Simulation summary

## ZrTa2Sr3O9 in P-3m1, #164
DFT-PBEsol results
formation energy: -3.08 eV/atom

## CO2 phase III, external pressure of 4 GPa
HSE06+D3 results
average volume per atom: 11.8 Å3/atom
measured: CO2 (Pa-3) at ambient pressure: volume 14.82 Å³/atom (150 K, diffraction)

## Co5SnAs2 in Immm
HSE12s results
magnetization M: 1.42 μB/atom

## RuU2C2 in I4/mmm, #139
PBEsol+SOC results
magnetization M: 0.03 μB/atom

## beta-Pu2O3
PET-OMat-S (machine-learned potential) results
average volume per atom: 14.6 Å3/atom
measured: volume 15.21 Å³/atom (diffraction)

## Ge2Ga2Te5 in P-3m1, -1% biaxial strain in the (0001) plane
DFT (LDA) results
D(E) averaged from about 0.2 eV below to about 0.2 eV above EF: 0.370 states/eV per atom

## HgPb3Te4 in P4/mmm, #123
DFT-PBEsol results
D(E) averaged from about 0.2 eV below to about 0.2 eV above EF: 0.361 states/eV per atom

## Mn4Ca4P4CN3 in I4mm, #107
DFT-PBEsol results
formation energy: -0.84 eV/atom